Formula	Symmetry	System	Functional	Largest spin moment on one atom [μB]	experiment
monoclinic Tl₂Ti₇Cr₂O₁₉	C2/m	-	PBE+U	2.860	-
orthorhombic MnCoF₄	Cmmm	+0.8% [100] uniaxial strain	LDA+U	4.537	-
rhombohedral Fe₃Co₃O₈	R3̄m	-	r²SCAN	4.090	-
rhombohedral V₃MoO₆	R3	-	GGA-PBEsol	1.224	-
monoclinic Ag₂CoSiO₄	Pc	-	r²SCAN	2.650	-
rhombohedral Li₂MgMn₃O₈	R3̄m	-	GGA-PBE	2.466	Li2MgMn3O8 (cation-ordered cubic spinel, P4332): ordered moment = 3 μB (powder, for Mn, 1.8 K, SQUID magnetisation isotherm up to 7 T)
orthorhombic GdZrBi₄	Pnnm	-	PBE+U	6.940	-
rhombohedral LiErSe₂	R3̄m	-	HSEsol	3.002	-